DFT results

Ga2Te2Se [Imm2, no. 44] by r2SCAN+rVV10 → C11 78.2 GPa, C12 5.9 GPa, C13 17.7 GPa, C22 85.6 GPa, C23 18.9 GPa, C33 39.1 GPa
Ru2NbSi [P4/mmm, no. 123] by DFT-r2SCAN → unscreened Drude plasma energy 5.90 eV, unscreened plasma energy (minimum over polarisation directions) 3.11 eV, solar absorptivity of the opaque material 43 %, luminous transmittance T_lum for a 10 nm thin film 19 %, width of the hyperbolic frequency range 0.30 eV, mean ε2 over 800–2500 nm (interband only, no Drude term) 17
Na3PdGa3O8 [R-3m, no. 166] by DFT-r2SCAN → ab-plane hole mass 1.8 m_e
La2Pt4CuAs3 [P-4m2, no. 115] by DFT-r2SCAN → volume 19.3 A^3/atom
SrYPd2Al4 [Amm2, no. 38] by DFT-r2SCAN → interband ε_2 at 3 eV 10, interband ε_2 at 5 eV 5.3
FeIn3Ti2O10 [P21] by DFT-HSE06 → theoretical band gap E_g 3.56 eV
Sr3NiIrO6 [R-3c, no. 167] by DFT-HSE06 → size of the largest magnetic moment inside any nickel atomic sphere 1.69 Bohr magnetons, size of the largest magnetic moment inside any iridium atomic sphere 0.50 Bohr magnetons [measured: ordered moment 1.5 μB (rhombohedral chain structure (K4CdCl6-type), for Ni, 2 K, neutron powder diffraction), ordered moment 0.5 μB (rhombohedral chain structure (K4CdCl6-type), for Ir, 2 K, neutron powder diffraction)]
Y4Nb2Sn3C3 [C2/c, no. 15] by DFT-r2SCAN → volume 19.6 A^3/atom
Ta3V8Mo [P3m1, no. 156] by DFT-r2SCAN → interband ε_2 at 3 eV 20, interband ε_2 at 5 eV 16
La3CoSi3 [P-1, no. 2] by DFT-r2SCAN → electronic DOS at the Fermi energy 0.51 per eV per atom
CaY5Ag4 [P4/mmm, no. 123] by DFT-r2SCAN → C_abs/V of a small sphere in water (400–700 nm) 37 μm²/μm³, C_abs/V of a small sphere in water (700–1350 nm) 6.9 μm²/μm³
NaPb2AcSe4 [I4/mmm, no. 139] by r2SCAN shifted to the HSE06 gap + SOC → theoretical absorption threshold measured from the band-gap energy 0.10 eV, optical absorption edge at 10 μm⁻¹ (direct transitions only) 1.56 eV, α_direct at λ = 589 nm 25 per μm, ideal solar cell efficiency for a 0.5 μm thick absorber with direct absorption only 13.4 %